1. orthorhombic FNa2S2Y (#65): DFT-PBEsol shear modulus (VRH average) 27.57 GPa, polycrystalline Young's modulus (Hill) 70.73 GPa, νH 0.283, isotropic aggregate VP 5.688 km s⁻¹, transverse wave speed cT in a polycrystalline solid 3.130 km s⁻¹
2. TaSiC2 (R3m): PET-OMat-S (machine-learned potential) shear modulus (VRH average) 87.89 GPa, polycrystalline Young's modulus (Hill) 228.8 GPa, C11 354.1 GPa, C12 113.0 GPa, C13 101.1 GPa, C33 395.2 GPa
3. tetragonal Fe4Ni3Pt (#139): PET-OMat-S (machine-learned potential) shear modulus (VRH average) 91.81 GPa, polycrystalline Young's modulus (Hill) 233.6 GPa, C11 325.8 GPa, C12 29.75 GPa, C13 135.6 GPa, C33 299.8 GPa
4. willemite-II N4Si3: DFT-PBE shear modulus (VRH average) 149.5 GPa, polycrystalline Young's modulus (Hill) 374.0 GPa, relative energy vs. the P63/m polymorph 99.05 meV/atom; vs expt.: N4Si3 (phase not stated): shear modulus 123 GPa (ceramic, hot-pressed); N4Si3 (β, P63/m): Young's modulus 310 GPa (ceramic, isotropic polycrystal)
5. CsNaF2 (R-3m): SevenNet-0 (machine-learned potential) shear modulus (VRH average) 9.65 GPa, polycrystalline Young's modulus (Hill) 25.76 GPa, C11 37.69 GPa, C12 23.74 GPa, C13 16.04 GPa, C33 46.91 GPa
6. cubic Fe4TiY (#216): PET-OMat-S (machine-learned potential) shear modulus (VRH average) 50.59 GPa, polycrystalline Young's modulus (Hill) 128.7 GPa, C11 153.6 GPa, C12 64.55 GPa, C44 55.07 GPa, νH 0.272
7. monoclinic GeO8Si2Zr (#5): MACE-MPA-0 (machine-learned potential) shear modulus (VRH average) 16.79 GPa, polycrystalline Young's modulus (Hill) 36.85 GPa, νH 0.097, isotropic aggregate VP 3.666 km s⁻¹, transverse wave speed cT in a polycrystalline solid 2.449 km s⁻¹, θD from the mean sound velocity 308.7 K
8. cubic Cl6K2Re: DFT-PBE (remark: not the ground state) shear modulus (VRH average) 6.23 GPa, polycrystalline Young's modulus (Hill) 16.00 GPa, C11 19.10 GPa, C12 8.95 GPa, C44 7.15 GPa, maximum local spin moment 2.341 μB; vs expt.: ordered moment 2.7 μB (for Re, neutron diffraction)
9. 4H-Ge: Tersoff (force field) shear modulus (VRH average) 58.07 GPa, polycrystalline Young's modulus (Hill) 138.8 GPa, relative energy vs. the P43212 polymorph -484.7 meV/atom, νH 0.195, hardness (Vickers, empirical estimate) 8.769 GPa, isotropic aggregate VP 5.362 km s⁻¹; vs expt.: Ge (Fd-3m): Young's modulus 131.6 GPa (isotropic aggregate from single-crystal elastic constants), Knoop hardness 7.65 GPa, longitudinal speed of sound 5.4 km/s (low frequency); Ge (cubic, Fd-3m): shear modulus 53.82 GPa (298 K); Ge (diamond, Fd-3m): Poisson's ratio 0.27 (300 K)
10. orthorhombic AlGa3N2P2 (#35): MACE-MPA-0 (machine-learned potential) shear modulus (VRH average) 40.06 GPa, polycrystalline Young's modulus (Hill) 104.6 GPa, νH 0.305, hardness (Vickers, empirical estimate) 6.048 GPa, isotropic aggregate VP 5.760 km s⁻¹, transverse wave speed cT in a polycrystalline solid 3.050 km s⁻¹
11. cubic BaBiPt (#198): DFT-PBE shear modulus (VRH average) 11.96 GPa, polycrystalline Young's modulus (Hill) 32.92 GPa, C11 61.78 GPa, C12 35.43 GPa, C44 11.22 GPa, νH 0.376
12. monoclinic LaPPb2S6 (#12): PET-MAD-S 1.6 (machine-learned potential) shear modulus (VRH average) 11.98 GPa, polycrystalline Young's modulus (Hill) 33.38 GPa, νH 0.393, isotropic aggregate VP 3.564 km s⁻¹, transverse wave speed cT in a polycrystalline solid 1.495 km s⁻¹, θD from the mean sound velocity 174.3 K
13. MgTe (Fm-3m), started as P3221: r2SCAN+D3(BJ)-ATM shear modulus (VRH average) 35.69 GPa, polycrystalline Young's modulus (Hill) 87.13 GPa, energy relative to the rock-salt phase 1.40 meV/atom
14. galena (PbS): DFT-PBEsol shear modulus (VRH average) 33.24 GPa, polycrystalline Young's modulus (Hill) 84.26 GPa, C11 149.2 GPa, C12 16.00 GPa, C44 20.03 GPa; vs expt.: shear modulus 32.6 GPa (galena, isotropic mean value for mineral), Young's modulus 84 GPa (cubic, polycrystal, 293 K, isotropic average from single-crystal data), C11 127 GPa (rock salt, 300 K), C12 29.8 GPa (300 K), C44 23 GPa (300 K)
15. tetragonal LiNbSe3 (#99): MACE-MPA-0 (machine-learned potential) shear modulus (VRH average) 8.00 GPa, polycrystalline Young's modulus (Hill) 20.41 GPa, C11 49.73 GPa, C12 1.99 GPa, C13 9.47 GPa, C33 14.23 GPa
16. tetragonal Cl6InLiRb2 (#123), fixed Cs2LiInCl6 cell: DFT-PBEsol shear modulus (VRH average) 9.46 GPa, polycrystalline Young's modulus (Hill) 24.14 GPa, C11 52.31 GPa, C12 11.37 GPa, C13 7.98 GPa
17. AgInAsCl (I212121): PET-OMat-S (machine-learned potential) shear modulus (VRH average) 9.05 GPa, polycrystalline Young's modulus (Hill) 21.79 GPa
18. hexagonal B4MoV (#187): PET-OMat-S (machine-learned potential) shear modulus (VRH average) 218.3 GPa, polycrystalline Young's modulus (Hill) 519.4 GPa, C11 559.2 GPa, C12 120.5 GPa, C13 138.8 GPa, C33 598.2 GPa
19. orthorhombic CdS3SeZn3 (#38): PET-MAD-S 1.6 (machine-learned potential) shear modulus (VRH average) 26.34 GPa, polycrystalline Young's modulus (Hill) 69.73 GPa, νH 0.324, isotropic aggregate VP 4.678 km s⁻¹, transverse wave speed cT in a polycrystalline solid 2.388 km s⁻¹, θD from the mean sound velocity 285.4 K
20. cubic Hg3P2 (#206): MACE-MPA-0 (machine-learned potential) shear modulus (VRH average) 7.44 GPa, polycrystalline Young's modulus (Hill) 20.83 GPa, C11 41.63 GPa, C12 31.17 GPa, C44 9.43 GPa, νH 0.400
21. monoclinic Ag3Fe3Se4 (#8): PET-OMat-S (machine-learned potential) shear modulus (VRH average) 16.56 GPa, polycrystalline Young's modulus (Hill) 44.68 GPa
22. monoclinic IrRu3Si4 (#6): PET-OMat-S (machine-learned potential) shear modulus (VRH average) 108.7 GPa, polycrystalline Young's modulus (Hill) 279.9 GPa, νH 0.287, isotropic aggregate VP 6.296 km s⁻¹, transverse wave speed cT in a polycrystalline solid 3.440 km s⁻¹, θD from the mean sound velocity 477.0 K
23. monoclinic CuInTe2 (#12): PET-MAD-S 1.6 (machine-learned potential) shear modulus (VRH average) 18.57 GPa, polycrystalline Young's modulus (Hill) 50.13 GPa, νH 0.349, isotropic aggregate VP 3.324 km s⁻¹, transverse wave speed cT in a polycrystalline solid 1.599 km s⁻¹, θD from the mean sound velocity 183.6 K; vs expt.: CuInTe2 (I-42d): longitudinal speed of sound 3.516 km/s (polycrystal, 295 K, ultrasonic pulse-echo), transverse speed of sound 1.853 km/s (polycrystal, 295 K, ultrasonic pulse-echo); CuInTe2 (chalcopyrite, I-42d): Young's modulus 64 GPa (ultrasound), Debye temperature 195 K (calorimetric, 0 K value, low-temperature specific heat); CuInTe2 (I-42d): Poisson's ratio 0.313
24. orthorhombic AsGaPTl (#25): DFT-PBEsol (remark: doubtful) shear modulus (VRH average) 32.08 GPa, polycrystalline Young's modulus (Hill) 82.02 GPa, νH 0.278, isotropic aggregate VP 4.048 km s⁻¹, transverse wave speed cT in a polycrystalline solid 2.243 km s⁻¹, θD from the mean sound velocity 255.3 K